According to r²SCAN+rVV10, AlMo2N [P6_3/mmc] (lattice fixed to that of Mo2CrN) has a density of states N(E) averaged over approximately E_F ± 0.2 eV of 0.678 states/eV per atom.
Measurements on C18H4F4N4S4 (P-1) find a = 3.855, b = 6.64, c = 16.61 Å (single crystal, single-crystal X-ray diffraction, on the paper's own axes). According to HSE06+D3, C18H4F4N4S4 [P-1] (at 3 GPa) has an a-axis lattice constant of 4.124 Å, a lattice parameter b of 6.252 Å, a cell length c of 14.67 Å, a theoretical density of 2.186 g/cc, an average nearest-neighbour interatomic distance of 1.315 Å and a shortest H nearest-neighbour distance of 1.076 Å.
At the DFT-HSE06 level, Gd2S3-type Y2O3 [Pnma] (uniaxially strained by -3% along [010], zero transverse strain) shows an average nearest-neighbour interatomic distance of 2.235 Å, a shortest O nearest-neighbour distance of 2.190 Å and a distance from O to its farthest first-shell neighbor of 2.700 Å.
According to CHGNet 0.3.0 (machine-learned potential), NiPt [Amm2] (+0.5% uniaxial strain along [001]) has a ΔE vs. the undeformed cell of 0.097 meV/atom and a longitudinal stress in uniaxial tension (+) or compression (−) of 0.469 GPa.
According to DFT-PBEsol, NiRb3O2 [P4_2/mnm] (collinear AFM, moments changing sign from one (001) plane to the next) has a volume per atom of 23 Å^3/atom.
At the r²SCAN-L level, Sn3P2Se6 [P-3] shows a calculated smallest direct gap of 0.830 eV.
At the PET-OMat-S (machine-learned potential) level, YCoF6 [R-3] shows a modulus of rigidity (Hill average) of 20.11 GPa, a Hill-averaged Young's modulus of 44.37 GPa, a C11 of 48.07 GPa, a C12 of -16.40 GPa, a C13 of 17.41 GPa and a C33 of 60.51 GPa.
At the AM05 level, SnZnK2Se4 [I-42m] shows a heat of formation of -0.9 eV atom⁻¹.
At the DFT-PBEsol level, In2GaPBi2 [I-4m2] (remark: without LO-TO splitting) shows a maximum zone-center phonon frequency (no LO-TO splitting) of 266 cm-1.
According to EAM (force field), Al3AgCo2 [P3m1] has a lowest zone-centre optic mode frequency (negative when imaginary) of 59.49 cm-1.
According to DFT-PBEsol, AlGaPd2Sr [I-4m2] has a bulk elastic modulus of 83 GPa.
According to DFT-PBEsol, LiPd2Mn [Fm-3m] has a density of states N(E) averaged over approximately E_F ± 0.2 eV of 0.290 states/eV per atom, a mean Fermi velocity ⟨v_F⟩ of 6.489 10⁵ m/s, a spin polarization around the Fermi energy of -5.69 %, a modulus of rigidity (Hill average) of 49.68 GPa, a Hill-averaged Young's modulus of 131.3 GPa and a C11 of 159.7 GPa.